DFT results

Task: estimate the SG4 result for the La₂Ag₂SiSn (112̄0) surface in P3m1 (4.6 Å thick film) (remark: doubtful: it includes the strain energy of another functional's geometry).
Answer: surface energy 1.13 J/m2

Task: estimate the r2SCAN result for the Zr₃PtPd₂Zn₃ (101̄0) surface in P6̄2m (12.3 Å thick film).
Answer: mean distance to the nearest neighbour 2.655 Å, distance between the film's outermost nuclei 10.61 Å and shortest distance between two atoms 2.591 Å

Q: What does PBEsol give for a Cd substitutional on Rh (Cd_Rh) in CsCl-type RhIn (1 of 16 replaced)?
A: The density of states within about 0.4 eV of the Fermi level is 0.527 states/eV per atom.

Task: estimate the r2SCAN result for TaVMoRu in P4mm.
Answer: lattice constant a 3.109 Å and lattice constant c 6.228 Å

Task: estimate the HSE06 result for the (100) surface of Mn2Pd6Ag in C2/m (8.2 Å film) (remark: not the ground state).
Answer: net moment 1.11 μB/atom

Task: estimate the DD-RSH-CAM result for a Br substitutional on P (Br_P) in CdGeP₂ chalcopyrite (1 of 16 replaced).
Answer: theoretical widest gap near the Fermi level 0.902 eV and theoretical gap between filled and empty levels 0.902 eV
Experimentally, undoped CdGeP2 (I-42d) has a band gap of 1.8 eV.

Task: estimate the HISS result for a neutral Pt vacancy (next to 2 S and 4 Se) in a sheet of Pt2SSe3 (24-atom cell).
Answer: electron affinity 4.77 eV

Task: estimate the r2SCAN result for the (110) surface of Co2Pt3Cu in P4/mmm (7.6 Å film).
Answer: work function 5.08 eV

Q: What does TASK give for Ba₂LaRuO₆ in P1̄ (remark: not the ground state)?
A: The largest spin moment on one atom is 2.187 μB.
In experiments on Ba2LaRuO6 (P-1), the ordered moment is 1.96 μB (powder, for Ru, neutron diffraction).

Q: What does r2SCAN give for Ta₆Ru₇ in R3̄m?
A: The lattice constant a is 5.124 Å and the lattice constant c is 27.03 Å.

Task: estimate the PET-MAD-S 1.6 (machine-learned potential) result for Ag₆BiSbS₄Se₄ in P1.
Answer: bulk modulus 26 GPa

Q: What does r2SCAN+rVV10 give for S substituting for F in SrMnF6 in R-3m (1 in 24) (remark: doubtful: the run may have ended in a false, metastable or unconverged electronic or spin state)?
A: The substitution energy is 5.37 eV.

Task: estimate the PBEsol result for RbKMoCl₄Br₂ in C2.
Answer: net moment 0.22 μB/atom

Q: What does PET-OMAD-S (machine-learned potential) give for AlN?
A: The volume is 10.5 Å³/atom.
As measured, it has a volume of 10.43 Å³/atom (diffraction).

Q: What does r2SCAN give for a neutral Br vacancy defect (Vac_Br) (site 2 of 2) in Cu₂HgBr₃I in Cm (simulation box of 35 atoms)?
A: The net spin moment of the cell is 0.999 μB and the largest spin moment on one atom is 0.122 μB.

Q: What does PBEsol give for the alpha′-Ag₃In (311) surface (5.0 Å thick film)?
A: The surface energy is 0.93 J/m2.

Task: estimate the r2SCAN result for a neutral Ga-on-Sb antisite in Au7GaSn2Sb2 in I4/mmm (24-atom cell).
Answer: mean outward shift of the defect site's first shell of neighbours -0.013 Å and largest shift of a host atom 0.073 Å

Task: estimate the PET-OMAD-S (machine-learned potential) result for Al3AsSb2 in I-4m2 (remark: without LO-TO splitting).
Answer: top optical phonon 343 cm-1

Task: estimate the r2SCAN result for a neutral Al vacancy (site 4 of 4) in InAl2As3 in P3m1 (36-atom cell).
Answer: mean outward shift of the defect site's first shell of neighbours -0.570 Å and largest shift of a host atom 2.146 Å

Q: What does r2SCAN give for the Sr₂Ag₂Ga (100) surface in C2/c (10.0 Å thick film)?
A: The density of states within about 0.2 eV of the Fermi level is 0.595 states/eV per atom.

Q: What does r2SCAN give for a Zr substitutional on Sc (Zr_Sc) (8-fold site) in Sc₃Zn₂Ga in P3̄m1 (1 of 18 replaced)?
A: The density of states within about 0.4 eV of the Fermi level is 0.629 states/eV per atom.

Task: estimate the LDA result for Li substituting for Zn in Ag2Zn2Sn in P4/mbm (1 in 12).
Answer: density of states within about 0.4 eV of the Fermi level 0.277 states/eV per atom

Task: estimate the DD-r2SCANH result for Ge substituting for As in Cd3AsI3 in Pm (1 in 4).
Answer: theoretical gap between filled and empty levels 0.978 eV, net spin moment of the cell 1 μB and largest spin moment on one atom 0.245 μB

Task: estimate the r2SCAN result for Mg₂GaAlIn₂O₈ in Cm.
Answer: hole mass (harmonic mean over directions) 1.442 m_e, median energy of the optical transitions 10.18 eV and energy of mixing from Mg2GaAl3O8 and Mg2GaIn3O8 in the R3m structure 43.99 meV/atom

Task: estimate the HSE06 result for the Au₂SnSb₂ (101̄1) surface in R3̄m (10.6 Å thick film).
Answer: work function 4.66 eV

Q: What does PET-OMat-S+D3(BJ) (machine-learned potential) give for Sc substituting for Hf (site 2 of 2) in Hf2Pt2S3Se5 in P3m1 (1 in 8)?
A: The substitution energy is -0.41 eV.

Q: What does MACE-MPA-0 (machine-learned potential) give for a Sr substitutional on Ca (Sr_Ca) (14-fold site) in Ca₅As₃ in P6₃/mcm (1 of 20 replaced)?
A: The substitution energy is 0.21 eV.

Q: What does HISS give for the Ti₄CO₅ (100) surface in C2/m (12.2 Å thick film)?
A: The work function is 3.10 eV.

Q: What does PBEsol give for a neutral Cd vacancy defect (Vac_Cd) (site 3 of 3) in Cd₃ZnSe₃Te in Pmm2 (32-atom cell, μi = μi(pure element))?
A: The defect formation energy is 3.06 eV.

Q: What does r2SCAN give for the Zr₂NiP₂ (101̄0) surface in P6₃/mmc (6.5 Å thick film)?
A: The work function is 3.84 eV.

Q: What does r2SCAN+SOC give for a neutral Ir vacancy defect (Vac_Ir) in IrRh in Pmmn (simulation box of 32 atoms)?
A: The density of states within about 0.4 eV of the Fermi level is 1.090 states/eV per atom.

Task: estimate the r2SCAN result for a Li substitutional on Zn (Li_Zn) in FeZn₂Al₆ in P31m (1 of 12 replaced).
Answer: density of states within about 0.4 eV of the Fermi level 0.395 states/eV per atom